How well do first-principles methods describe C6H6N4S4 (C2/c)?

Volume: expt.: 13.40 Å³/atom (293 K, diffraction) | calculated: r2SCAN+rVV10 12.36 Å³/atom